First-principles data

double perovskite Mn₂NdBaO₆ / OFR2 (remark: doubtful: the cell isn't fully relaxed) / density of states within about 0.2 eV of the Fermi level: 0.128 states/eV per atom / spin polarisation near the Fermi level: 98.88 % / largest spin moment on one atom: 3.188 μB
NbLu₃O₇ (space group Pnma, No. 62) / HSEsol / calculated smallest direct gap: 4.531 eV / hole mass (harmonic mean over directions): 1.668 m_e / shear modulus (Hill average): 87.86 GPa / Young's modulus (Hill average): 221.7 GPa / Poisson's ratio (Hill average): 0.262 / longitudinal speed of sound in a polycrystal: 5.535 km/s; vs experiment: NbLu3O7 (alloy, Fm-3m): band gap = 3.8 eV (absorption edge in optical transmission)
Fe3Co4Ga (space group P4/mmm) / DFT (PBEsol) / lattice constant a: 3.971 Å / lattice constant c: 5.632 Å / density: 8.844 g/cm³ / mean distance to the nearest neighbour: 2.425 Å
rock-salt InN (space group Fm-3m), at 1 GPa / DFT (PBEsol) / shear modulus (Hill average): 106.2 GPa / Young's modulus (Hill average): 267.1 GPa / elastic constant C11: 295.7 GPa / elastic constant C12: 127.3 GPa / elastic constant C44: 124.1 GPa / Poisson's ratio (Hill average): 0.257